Simulation summary

With r2SCAN, from the Fermi surface, we obtain for LuB12 (Fm-3m) a mean plasma frequency of 5.42 eV. In experiments on it, the plasma energy is 4.9 eV (fit to optical spectra).
With r2SCAN, from the Fermi surface, we obtain for AuSe6Br2 (P-1) a mean plasma frequency of 1.81 eV.
Calculations on Sr3Ge2N2 (P21/m) with r2SCAN, from the Fermi surface yield a mean plasma frequency of 2.29 eV.
Calculations on MnFe2As (P4/mmm) with r2SCAN, from the Fermi surface yield a mean plasma frequency of 5.36 eV.
Calculations on KBa2Pt3Sb3 (P63/mcm) with r2SCAN+rVV10, from the Fermi surface yield a mean plasma frequency of 3.39 eV.
Calculations on Sr2TlN (Cmcm) with r2SCAN+rVV10, from the Fermi surface yield a mean plasma frequency of 2.73 eV.
Calculations on InTa2S4 (R-3m) with r2SCAN+rVV10, from the Fermi surface yield a mean plasma frequency of 3.36 eV.
With r2SCAN, from the Fermi surface, we obtain for Sc3B4 (R-3m) a mean plasma frequency of 4.25 eV.
With r2SCAN+rVV10, from the Fermi surface, we obtain for KAg5Se (P4/nmm) a mean plasma frequency of 3.71 eV.
With r2SCAN, from the Fermi surface, we obtain for Nb2V3Ga (R-3m) a mean plasma frequency of 2.39 eV.
Calculations on antiperovskite Ca3GeN with r2SCAN, from the Fermi surface yield a mean plasma frequency of 2.92 eV.
With r2SCAN, from the Fermi surface, we obtain for Y3Pd2 (R-3) a mean plasma frequency of 1.85 eV.
Calculations on LaCuGe2 (Cmcm) with r2SCAN, from the Fermi surface yield a mean plasma frequency of 3.47 eV.
With PBE, from the Fermi surface, we obtain for Th7In9 (Amm2) a mean plasma frequency of 2.20 eV.
Calculations on SrSn2 (Cmcm) with r2SCAN+rVV10, from the Fermi surface yield a mean plasma frequency of 5.29 eV.
Calculations on LiScNi2Sb2 (P-4m2) with r2SCAN+rVV10, from the Fermi surface yield a mean plasma frequency of 4.11 eV.